DFT results

1. Ba₄Al₄Ge₃Si [No. 187]: r²SCAN+rVV10 V/N 28.0 Å^3/atom
2. Mg₇Si₈O₂₂(O₂) [No. 12]: r²SCAN V/N 11.6 Å^3/atom
3. MgO [Fm-3m]: r²SCAN+rVV10 V/N 9.2 Å^3/atom; vs observed: volume = 9.33 Å³/atom (diffraction)
4. Ga₄ON₃ [No. 215]: r²SCAN V/N 11.9 Å^3/atom
5. Se₈S [No. 1]: r²SCAN V/N 29.1 Å^3/atom
6. ScAsS₃ [No. 62]: r²SCAN+rVV10 V/N 22.3 Å^3/atom
7. Li4RhN2 [P63/mmc]: r²SCAN V/N 10.0 Å^3/atom
8. Bi₂MgB₄O₁₀ [No. 14]: HSE06 V/N 9.6 Å^3/atom
9. Mg₆B₁₄O₂₅NI [No. 196], spin-paired calculation: r²SCAN+U V/N 9.4 Å^3/atom
10. FeSb₂O(O₃)F₁₁ [No. 1]: r²SCAN+U+rVV10 V/N 13.7 Å^3/atom
11. Cs₄BaSr₃Sb₃AsO₁₂ [No. 146]: r²SCAN V/N 24.3 Å^3/atom
12. delafossite CuBO₂: r²SCAN+U V/N 7.5 Å^3/atom
13. MnF₃ (manganese(III) fluoride) [No. 167]: r²SCAN V/N 13.5 Å^3/atom; vs observed: MnF3 (C2/c): volume = 12.55 Å³/atom (diffraction)
14. BaCN2 [Pnma]: r²SCAN+rVV10 V/N 19.2 Å^3/atom
15. CdBe₄Te₅ [No. 119]: r²SCAN+rVV10 V/N 24.6 Å^3/atom
16. Sn3Ge4Si [P-43m]: r²SCAN+rVV10 V/N 26.4 Å^3/atom
17. HfOBr₂ [No. 71]: vdW-DF-cx V/N 24.7 Å^3/atom
18. Sr₃Ca₂Ge [No. 213]: r²SCAN V/N 43.5 Å^3/atom
19. stannite Ag₂ZnSiSe₄: r²SCAN V/N 24.1 Å^3/atom
20. LiAuGe₂Cl₆ [No. 205]: r²SCAN V/N 25.9 Å^3/atom
21. Cs₈Rb₂Hf₅O₂F₃₀ [No. 2]: r²SCAN+rVV10 V/N 18.0 Å^3/atom
22. RuBi₂ [No. 58]: r²SCAN V/N 24.1 Å^3/atom
23. CsRbTi₄V₆O₂₄ [No. 148]: r²SCAN+U V/N 15.2 Å^3/atom
24. SnTaO3N [Amm2]: r²SCAN V/N 12.0 Å^3/atom
25. Sr₅Ca₄MgTe₁₀ [No. 2]: r²SCAN V/N 34.4 Å^3/atom
26. MnSnN₂ [No. 33]: HSE06 V/N 14.1 Å^3/atom
27. Ti12Ir3Si [Fm-3]: PBEsol V/N 15.2 Å^3/atom
28. Mg3Ga2SiO8 [P4332]: r²SCAN V/N 9.7 Å^3/atom
29. ReB [No. 194]: r²SCAN V/N 10.5 Å^3/atom
30. NaLaFe₆Pt₂Sb₂₄ [No. 148]: r²SCANh V/N 22.6 Å^3/atom
31. ZnSi₈S [No. 160]: r²SCAN V/N 20.2 Å^3/atom
32. LiSr₄ [No. 139]: r²SCAN V/N 49.6 Å^3/atom